DFT results

NdPaO4 (R-3m)
functional: r²SCANh
remark: without LO-TO splitting
highest-frequency Γ mode without LO–TO splitting: 629 1/cm

Cs3InAs2 (P21/c)
functional: DFT-HSE06
calculated minimum direct energy gap: 1.29 eV

Nb6IrSi (Pm-3)
functional: DFT-r2SCAN
net magnetic moment μ: 0.00 μ_B/atom

CsAsTeO6 (P312)
functional: DFT-r2SCAN
theoretical density: 4.76 g/cm³
signed distance to the hull of all other phases (positive above): -48 meV per atom
cohesive energy per atom: 3.93 eV per atom

SrCo2Al9 (P6/mmm), spin-orbit: if heavy
functional: phonons alone in r²SCAN, at 300 K
phonon contribution to the electrical resistivity at 300 K at the r2SCAN level, with any spin-orbit coupling (SOC) correction included: 12.15 μΩ cm
r2SCAN electron mean free path at 300 K, including any spin-orbit correction: 28.0 nm

sulvanite-type Cu3TaTe4, temperature: 300
functional: Boltzmann equation in r²SCAN+rVV10
directionally averaged lattice thermal conductivity κL at 300 K from the r2SCAN phonon BTE: 5.06 W/(m·K)
lowest directional κL at 300 K (r2SCAN, phonon BTE): 5.06 W/(m·K)
r2SCAN Boltzmann-transport lattice thermal conductivity anisotropy (highest/lowest direction) at 300 K: 1.00
average relative linewidth ⟨Γ/ω⟩ at 300 K from the r2SCAN phonon Boltzmann equation: 1.03 %
fraction of the phonon thermal conductivity carried by interband tunneling at 300 K (r2SCAN BTE): 1.03 %

BiTe4 (R-3m)
functional: r²SCAN, from the Fermi surface
average plasma frequency (r2SCAN): 6.88 eV

Li2Mg3Ge2Te6 (R-3m)
functional: r²SCAN, of the electrons alone, at long wavelengths
Δn: 0.440
refractive index: 3.390

BaPd2O4 (I41/a)
functional: DFT-r2SCAN
bulk modulus K: 98 GPa

Ti3Nb2C3N2 (R-3m)
functional: DFT-PBEsol
logarithmically averaged phonon energy ħω_log: 35.7 meV
London penetration depth λL in the clean limit: 40 nm
intrinsic coherence length ξ0: 81 nm
superconducting gap anisotropy on the Fermi surface: 36 %
λep⟨(ħω)²⟩: 1268 meV²

Zn2Si5P4H4 (I-42d)
functional: r²SCANh
mean atomic volume: 16.2 Å³ per atom

Cu4WO5 (I-4)
functional: r²SCAN+rVV10
mean atomic volume: 13.4 Å³ per atom

AlSiS3 (R-3)
functional: DFT-HSE06
calculated band gap: 3.34 eV

CaNiCo2O6 (0001) surface (R-3), NM calculation
functional: r²SCAN+rVV10
E_vac − E_VBM: 1.78 eV

ZrN (P63/mmc)
functional: DFT-r2SCAN
phonon-limited electrical resistivity at 300 K in the lowest-resistivity direction: 25.24 μΩ cm
ratio of the largest to the smallest principal resistivity: 1.73
phonon-limited resistivity at 77 K from the Ziman formula (r2SCAN): 2.30 μΩ cm
temperature coefficient of the phonon-limited resistivity at 300 K in r2SCAN: 0.437 % per K
r2SCAN Drude scattering time τ at 300 K: 12.1 fs
intraband plasma energy at the r2SCAN level: 3.70 eV
experimental value: ZrN (Fm-3m): plasma energy = 8.07 eV (at room temperature, by spectroscopic ellipsometry, on an epitaxial film)

LiNd2Te8Se2 (P-4m2)
functional: r²SCAN, from the Fermi surface
average Drude plasma frequency: 7.04 eV

Cs2Hf2Ge3Ta2O16 (Cmm2)
functional: r²SCANh
formation energy from the elements: -2.71 eV per atom

Hg3Ge18O6N20 (P-6)
functional: DFT-r2SCAN
mean atomic volume: 14.5 Å³ per atom

Pb3MoO6 (P21/m)
functional: DFT-HSE06
calculated band gap: 3.54 eV

TbSb2 (Cmce)
functional: r²SCAN+rVV10
remark: 4f moments left out
net magnetic moment μ: 0.00 μ_B/atom

WFeGe (331) surface (F-43m), NM calculation
functional: DFT-r2SCAN
remark: may be polar
γ_surf: 2.97 J m-2

Bi3NbO7 (P21)
functional: DFT-HSE06
calculated minimum direct energy gap: 3.69 eV
calculated SOC-corrected band gap: 3.14 eV
theoretical density: 8.33 g/cm³
signed distance to the hull of all other phases (positive above): 8 meV per atom

stibiocolumbite (NbSbO4)
functional: DFT-r2SCAN
formation energy from the elements: -2.30 eV per atom

SrMnO3 (Pm-3m)
functional: DFT-HSE06
calculated band gap: 1.98 eV
experimental value: SrMnO3 (4H hexagonal perovskite, P63/mmc): band gap = 2.5 eV (film, UV-Vis transmission)

V2SiTe4 (P-1)
functional: r²SCAN+rVV10
net magnetic moment μ: 0.00 μ_B/atom

AlSiP (P3m1)
functional: r²SCAN+rVV10
κL along the highest-κ direction at 300 K (r2SCAN, BTE): 92.27 W/(m·K)

LuBO3 (C2/c)
functional: DFT-r2SCAN
bulk modulus K: 131 GPa

Li2FeRhO4 (Imma)
functional: r²SCAN+U
maximum local magnetic moment: 3.99 μ_B
saturation magnetization: 0.00 T
min(E_non-FM) − EFM: -2 meV per magnetic atom

ordered In0.5Ga0.5Se0.5S0.5 (R3m)
functional: HSE06+D3
calculated minimum direct energy gap: 1.69 eV
theoretical density: 5.01 g/cm³
signed distance to the hull of all other phases (positive above): 42 meV per atom

Co5CdIn10 (P2/m)
functional: DFT-r2SCAN
rigidity modulus: 45 GPa
Young's modulus of elasticity: 116 GPa

Al2Ti2GeO9 (C2/c)
functional: DD-RSH-CAM with spin-orbit coupling
calculated band gap: 5.26 eV

MoO3 (C2/m)
functional: r²SCAN+rVV10
bulk modulus K: 44 GPa